HSE06 predicts that N2SeZr2 (space group #164) has an atomic volume of 15.2 Å³ per atom. HSE06 predicts that B3CsMg4N6 (space group #12) has a calculated bandgap of 2.33 eV. HSE06 gives tricobalt tetroxide (space group #227) a calculated lowest direct bandgap of 3.54 eV, a crystallographic density D_x of 6.12 g/cc and a decomposition energy (negative if stable) of -122 meV atom⁻¹. Measurements on Co3O4 (Fd-3m) find a density of 6.07 g/cm³ (cubic, 298 K). HSE06 gives S4TiTl4 (space group #14) a calculated bandgap of 2.94 eV. r²SCAN gives a neutral vacant Te site in BaCuTe3Y (space group #63) (Te-rich) a ΔE_f of 3.32 eV. RPBE predicts that the (0001) face of Bi9Lu6PbTe24 (space group #160) has a CO adsorption energy (RPBE) of -0.01 eV. r2SCAN+rVV10 gives ordered Sn0.5Ge0.5Se2 (space group #82) a formation energy of -0.34 eV per atom. r2SCAN+rVV10 gives AsBeIZn (space group #9) a formation energy of -0.33 eV per atom. LDA against the same mixture relaxed again predicts that CsN12Si6Ta3 (space group #189) (compare: mixture) has a formation energy with respect to competing phases (LDA) of 9 meV atom⁻¹. r2SCAN+rVV10 predicts that the (110) face of Mg2P4SiSn (space group #7) (remark: may be polar) has a γ_surf of 0.94 J m-2. r²SCAN gives Y6Al4Zr6N9 (space group P-3m1) a crystallographic density D_x of 5.76 g/cc, a decomposition energy (negative if stable) of 57 meV atom⁻¹, an atomization energy per atom of 6.18 eV per atom and a total density of states (TDOS) at E_F of 0.18 per eV per atom. r²SCAN gives FeGa3Ir4 (space group #146) a max. atomic moment of 3.37 Bohr magnetons, a saturation magnetisation μ_0M_s of 0.46 T, an unsigned degree of spin polarisation at E_F of 11 % and a FM stabilisation energy against the most favourable competing order of 42 meV per magnetic atom. r²SCAN gives MnP-type ZrTe (space group Pnma) an atomic volume of 24.8 Å³ per atom. In experiments on it, the volume is 24.20 Å³/atom (293 K, diffraction). HSE06 gives RuTeZr (space group #62) a calculated bandgap of 0.00 eV. r2SCAN+U gives LiMg7Mo16O32 (space group P1) a calculated E_g (with SOC) of 0.87 eV. r2SCAN+rVV10 predicts that LaPS (space group #62) has a formation energy of -1.92 eV per atom. r²SCAN predicts that the (100) face of CHfN3Zr3 (space group #221) has a γ_surf of 1.58 J m-2. r2SCAN+rVV10 predicts that Br7Ca2Rb3 (space group #139) has a total magnetic moment per atom of 0.00 μB/atom. r²SCAN gives Ti6Al2N (space group I4/mmm) a crystallographic density D_x of 4.34 g/cc, a decomposition energy (negative if stable) of 45 meV atom⁻¹, an atomization energy per atom of 5.14 eV per atom and a total density of states (TDOS) at E_F of 0.87 per eV per atom. r²SCAN predicts that In3Sb4Se3 (space group #164) has an atomic volume of 33.8 Å³ per atom. PBEsol predicts that the (10-14) face of BaCu2Ga (space group #166) has a γ_surf of 0.84 J m-2. r²SCAN predicts that Nb3Ni17Sb2Ta2Tl (space group #123) has a crystallographic density D_x of 9.87 g/cc, a decomposition energy (negative if stable) of 49 meV atom⁻¹, an atomization energy per atom of 5.10 eV per atom and a total density of states (TDOS) at E_F of 0.42 per eV per atom. r²SCAN gives Mo8O48Rb8Sb6TeW (space group #5) a calculated bandgap of 1.14 eV. r2SCAN+rVV10 gives Se8TaV3 (space group #187) (remark: the magnetic order is undecided) a max. atomic moment of 1.08 Bohr magnetons, a saturation magnetisation μ_0M_s of 0.08 T, an unsigned degree of spin polarisation at E_F of 15 % and a FM stabilisation energy against the most favourable competing order of -1 meV per magnetic atom. r2SCAN+rVV10 predicts that the (01-11) surface of BaMg2Bi2 (space group P-3m1) has an E_vac − E_VBM of 3.84 eV. r2SCAN+rVV10 gives Bi3Sn3W23 (space group #28) a crystallographic density D_x of 15.94 g/cc, a decomposition energy (negative if stable) of 54 meV atom⁻¹, an atomization energy per atom of 7.23 eV per atom and a total density of states (TDOS) at E_F of 0.40 per eV per atom. r2SCAN+rVV10 gives the (10-12) face of Na6S5Se (space group #157) a γ_surf of 0.47 J m-2. r²SCAN predicts that Ag4CdAl3 (space group P3m1) has a crystallographic density D_x of 7.59 g/cc, a decomposition energy (negative if stable) of 39 meV atom⁻¹, an atomization energy per atom of 2.93 eV per atom and a total density of states (TDOS) at E_F of 0.19 per eV per atom. r2SCAN+rVV10 predicts that MgNi3B (space group Pm-3m) has a formation energy of -0.22 eV per atom. HSE06 (on a learned potential's structures, which DFT didn't relax again where its forces were small, with any size correction from that potential's own relaxations, and in HSE06's lattice) predicts that cubic perovskite strontium manganite (ion: H, by: interstitial, directions: 3) has a HSE06 3D percolation barrier for interstitial H migration of 0.25 eV. r²SCAN predicts that Fe3Mn2O2 (space group #139) has a max. atomic moment of 3.94 Bohr magnetons, a saturation magnetisation μ_0M_s of 2.55 T, an unsigned degree of spin polarisation at E_F of 33 % and a FM stabilisation energy against the most favourable competing order of 9 meV per magnetic atom. r²SCAN predicts that Ru3ZnAl5 (space group Fdd2) has a formation energy of -0.63 eV per atom.